Simulation summary

When a neutral Sn vacancy in K18Ni10Sn11O40 (P1) (Sn-rich) is calculated with r2SCAN+U, the formation energy E_f is 1.4 eV.
When CoIr3Be4 (Im-3m) is calculated with r2SCAN meta-GGA, the largest atom-resolved magnetic moment is 1.38 μ_B, the saturation magnetization is 0.00 T, the modulus of the electron spin polarization P(E_F) is 0.00 % and the lowest energy among non-FM spin configurations, referenced to FM is -98 meV per magnetic atom.
When a neutral O vacancy in NiThO3 (Pnma) (O-rich) is calculated with r2SCAN+U, the formation energy E_f is 5.6 eV.
We ran r2SCAN+rVV10 on K2CuVSe4 (Fddd) and found that its E_f is -1.0 eV/atom.
We ran r2SCAN meta-GGA on orthorhombic Ba3LaY8O16 (#31) and found that its magnetic moment per atom is 0.0 Bohr magnetons per atom.
When cubic Nb3Sb4Te3 (#229) is calculated with r2SCAN meta-GGA, the magnetic moment per atom is 0.0 Bohr magnetons per atom.
As measured, Al2Te3 (phase not stated) has a density of 4.5 g/cm³ (300 K) and a cohesive energy of 3.36 eV per atom (heats of formation). We ran r2SCAN+rVV10 on hexagonal Al2Te3 (aluminum telluride) (#169) and found that its density is 4.53 g/cm^3, its E_hull (compound itself excluded from the hull) is 7 meV/atom and its cohesion energy is 3.50 eV/atom.
We ran r2SCAN meta-GGA on tetragonal Sr2Ti2As2OF2 (#139) and found that its V/N is 18 Å³/atom.
When RbScTe2O8 (P2/c) is calculated with r2SCAN+rVV10, the magnetic moment per atom is 0.0 Bohr magnetons per atom.
When Li2Zn2GaAlAs4 (I-42m) is calculated with r2SCAN meta-GGA, the G-modulus is 46 GPa and the Young modulus is 111 GPa.
We ran r2SCAN meta-GGA on Hf7SnO (P3m1) and found that its E_f is -0.7 eV/atom.
When the (0001) surface of Zr3AsN3 (P-31m) is calculated with r2SCAN meta-GGA, the electron work function is 5.5 eV.
When the tetragonal Fe3Ga2 (112) surface (#139) is calculated with r2SCAN meta-GGA, the electron work function is 4.5 eV.
We ran r2SCAN+rVV10 on the (10-2) surface plane of graţianite (Bi2MnS4) and found that its E_surf is 0.6 J m⁻².
We ran r2SCAN meta-GGA on orthorhombic SrCaMgSi2O7 (#35) and found that its E_f is -3.2 eV/atom.
When orthorhombic YZr2N (#65) is calculated with r2SCAN meta-GGA, the E_f is -1.0 eV/atom.
We ran r2SCAN meta-GGA on hexagonal Y5Ru3 (#193) and found that its V/N is 23 Å³/atom.
When the (121) surface of CsNO3 (Pmmn) is calculated with r2SCAN+rVV10, the E_surf is 0.3 J m⁻².
We ran the study of doping limits (r2SCAN, against HSE06's band edges) on Zn7BeTeSe7 (P1) and found that its n-type doping limit (E_CBM − E_F) is 0.15 eV and its p-type pinning energy relative to the VBM is -0.33 eV.
We ran r2SCAN meta-GGA on Nb2TlC (R-3m) and found that its magnetic moment per atom is 0.0 Bohr magnetons per atom.
When MnO2 (P42/mnm) is measured, the ordered moment is 2.34 μB (for Mn). We ran r2SCAN+rVV10 on beta-manganese dioxide and found that its largest atom-resolved magnetic moment is 2.38 μ_B, its saturation magnetization is 0.00 T and its lowest energy among non-FM spin configurations, referenced to FM is -60 meV per magnetic atom.
We ran r2SCAN meta-GGA on cubic LaNi4Cd (#216) and found that its magnetic moment per atom is 0.1 Bohr magnetons per atom.
When monoclinic Cs4Na3CaBiTe3 (#12) is calculated with HSE06+D3, the magnetic moment per atom is 0.0 Bohr magnetons per atom.
We ran r2SCAN meta-GGA on rhombohedral Hg5Zr11N7 (#160) and found that its V/N is 16 Å³/atom.
We ran r2SCAN meta-GGA on cubic Ta3CuGe2C (#227) and found that its G-modulus is 94 GPa and its Young modulus is 243 GPa.
Experimentally, Fe2SiO4 (Pnma) has a shear modulus of 51.2 GPa (fayalite (olivine), single crystal, Brillouin spectroscopy) and a Young's modulus of 141 GPa (296 K, from the bulk modulus and Poisson's ratio measured by Chung). When orthorhombic Fe2SiO4 (iron orthosilicate) (#62) is calculated with r2SCAN+U, the G-modulus is 46 GPa and the Young modulus is 124 GPa.
We ran r2SCAN+rVV10 on tetragonal Bi2OSe2 (#129) and found that its density is 8.24 g/cm^3, its E_hull (compound itself excluded from the hull) is 32 meV/atom and its cohesion energy is 3.41 eV/atom.
When the L12 titanium trialuminide (111) surface (#221) (sites: 1) is calculated with RPA, on RPBE's structures, the adsorption energy ΔE_ads of H at the random-phase approximation (RPA) level is -0.15 eV, the adsorption energy ΔE_ads of N at the random-phase approximation (RPA) level is -0.97 eV and the adsorption energy difference (H minus N) in the random phase approximation is 0.83 eV.
When tetragonal Mg4Te2SeS (#121) is calculated with r2SCAN+rVV10, the E_f is -1.3 eV/atom.
When triclinic B4As4S7 (#2) is calculated with r2SCAN+rVV10, the density is 3.06 g/cm^3 and the cohesion energy is 4.23 eV/atom.
When trigonal Ca2(CN2)F2 (#164) is calculated with r2SCAN+rVV10, the magnetic moment per atom is 0.0 Bohr magnetons per atom.
When trigonal Zn2In2N3 (#164) is calculated with r2SCAN meta-GGA, the weighted surface energy of the Wulff shape is 0.81 J m⁻², the largest {hkl} Wulff area fraction is 44 %, the equilibrium crystal shape (ECS) flatness is 1.32, the elongation of the equilibrium crystal habit is 1, the Wadell sphericity of the Wulff polyhedron is 0.85 and the formation energy of a 5 nm nanoparticle is 0.098 eV/atom.